{"compound": "monoclinic Se4TaZr", "space_group": "No. 15", "method": "DFT (LDA)", "calculated energy gap [eV]": 0.00}
{"compound": "trigonal AlGaInP3 (11-20)", "space_group": "No. 156", "system": "7.9 Å film", "method": "HSE06@PBE", "calculated energy gap [eV]": 2.01}
{"compound": "β-silicon nitride", "method": "WC", "calculated energy gap [eV]": 4.13, "measured": "Si3N4 (amorphous): band gap 5.0 eV (298 K)"}
{"compound": "MnSb (manganese antimonide)", "system": "film, in (11-20) orientation,, about 8 Å thick, with Pt for the outermost Mn", "method": "DFT-PBEsol", "calculated energy gap [eV]": 0.00}
{"compound": "diamond cubic Si", "space_group": "Fd-3m", "method": "GW (G₀W₀@PBE)", "calculated energy gap [eV]": 1.05, "measured": "band gap 1.12 eV (diamond structure)"}
{"compound": "Zn2Ti3O8", "space_group": "R-3m", "method": "DFT-PBEsol", "calculated energy gap [eV]": 1.88}
{"compound": "ZrTiO4", "space_group": "I41/a", "method": "DFT-HSE06", "calculated energy gap [eV]": 4.84, "measured": "ZrTiO4 (alloy, Pbcn): band gap 3.65 eV (diffuse reflectance at room temperature)"}
{"compound": "ε-indium monoselenide", "system": "two-dimensional (2D) nanosheet, 2 layers", "method": "LDA (VWN)", "calculated energy gap [eV]": 0.91, "measured": "InSe (P-6m2): optical gap 1.9 eV (film, 2 layers, 300 K, photoluminescence)"}
{"compound": "arsenopyrite iron sulfarsenide (010)", "system": "8.4 Å film", "method": "DFT-HSE06", "remark": "doubtful: the step to a band edge, which was taken from another method's bands, may not hold here", "calculated energy gap [eV]": 0.53, "measured": "bulk FeAsS (P21/c): band gap 0.78 eV"}
{"compound": "Ge2Sb4SeTe7", "space_group": "Cm", "method": "DFT-HSE06", "remark": "doubtful: the step to a band edge, which was taken from another method's bands, may not hold here", "calculated energy gap [eV]": 0.42}
{"compound": "alpha-bismuth(III) oxide (010)", "system": "4.0 Å film", "method": "HSE06@PBE", "calculated energy gap [eV]": 4.28, "measured": "bulk Bi2O3 (P21/c): band gap 2.8 eV (approximate)"}
{"compound": "monoclinic GeO4Si", "space_group": "No. 14", "method": "DFT-PBEsol", "calculated energy gap [eV]": 3.00}
{"compound": "hexagonal CdHg2Ni6Pb3", "space_group": "No. 187", "method": "DFT-r2SCAN", "calculated energy gap [eV]": 0.00}
{"compound": "monoclinic GeIn2O7Si", "space_group": "No. 8", "method": "HSEsol", "calculated energy gap [eV]": 4.15}
{"compound": "SnSiO4", "space_group": "Cmmm", "method": "GLLB-SC", "calculated energy gap [eV]": 4.07}
{"compound": "monoclinic N5Nb3Ta2 (100)", "space_group": "No. 5", "system": "5.2 Å film", "method": "DFT-PBE", "calculated energy gap [eV]": 0.15}
{"compound": "Sn2SSe3", "space_group": "Pc", "system": "sheet, 1 layer", "method": "rev-vdW-DF2", "calculated energy gap [eV]": 0.82}
{"compound": "hexagonal AgMgY", "space_group": "No. 189", "method": "optB88-vdW", "calculated energy gap [eV]": 0.00}
{"compound": "β-nickel hydride (001)", "system": "5.5 Å film", "method": "DFT-PBEsol", "calculated energy gap [eV]": 0.00}
{"compound": "tetragonal AgCl2Cs", "method": "DFT-PBEsol", "calculated energy gap [eV]": 2.17, "measured": "AgCl2Cs (Cmcm): band gap 4.17 eV (powder, UV-vis absorption)"}
{"compound": "tetragonal O6SnSr2Ti (100)", "space_group": "No. 87", "system": "11.2 Å film", "method": "DFT-PBEsol", "calculated energy gap [eV]": 2.72}
{"compound": "HfTiO4", "space_group": "P-421m", "system": "(100) surface, 9.5 Å film", "method": "HSEsol", "calculated energy gap [eV]": 4.55, "measured": "HfTiO4 (orthorhombic, Pbcn): optical gap 3.42 eV (film, annealed, indirect allowed transition, XPS Hf:Ti 0.38:0.62, optical absorption)"}
{"compound": "rhombohedral As3Ga2In2P (11-20)", "space_group": "No. 160", "system": "8.2 Å film", "method": "DFT-r2SCAN", "calculated energy gap [eV]": 1.39}
{"compound": "2H-tungsten telluride", "method": "optB88-vdW", "calculated energy gap [eV]": 0.84, "measured": "WTe2 (1T', 6-layer polytype): band gap 0.06 eV (quantum spin Hall monolayer on bilayer graphene/6H-SiC, ARPES)"}
{"compound": "orthorhombic Mo2Ti (001)", "space_group": "No. 69", "system": "19.7 Å film", "method": "DFT (LDA)", "calculated energy gap [eV]": 0.00}
{"compound": "tetragonal Pb2SeTe", "space_group": "No. 123", "method": "DFT (LDA)", "calculated energy gap [eV]": 0.00, "measured": "PbSe0.5Te0.5 (alloy, Fm-3m): band gap 0.3 eV (300 K, optical gap)"}
{"compound": "orthorhombic tridymite (silicon dioxide)", "space_group": "No. 20", "system": "(110) facet, 4.4 Å film", "method": "DFT (LDA)", "calculated energy gap [eV]": 5.27, "measured": "bulk SiO2 (quartz, P3121): band gap 9.0 eV (approximate)"}
{"compound": "tetragonal BGeLiO4", "space_group": "No. 82", "method": "HSE06@PBE", "calculated energy gap [eV]": 6.42}
{"compound": "InAlN2", "space_group": "I-42d", "system": "(110) surface, 5.0 Å film", "method": "DFT-HSE06", "calculated energy gap [eV]": 1.81, "measured": "Al0.5In0.5N (alloy, wurtzite, P63mc): optical gap 2.56 eV (film, sputtered on sapphire, degenerate n-type 10^20-10^21 cm-3, Burstein-Moss shifted)"}
{"compound": "zinc-blende gallium(III) phosphide", "space_group": "No. 216", "method": "HSE06@PBE", "calculated energy gap [eV]": 2.26, "measured": "band gap 2.26 eV (300 K)"}
{"compound": "luzonite AlGa3As4", "space_group": "P-43m", "method": "DFT-PBE", "calculated energy gap [eV]": 0.52, "measured": "Ga0.75Al0.25As (alloy, F-43m): band gap 1.81 eV (film, 300 K, direct, reflectivity)"}
{"compound": "trigonal As2CaGaLi", "space_group": "No. 156", "method": "DFT-PBEsol", "calculated energy gap [eV]": 0.00}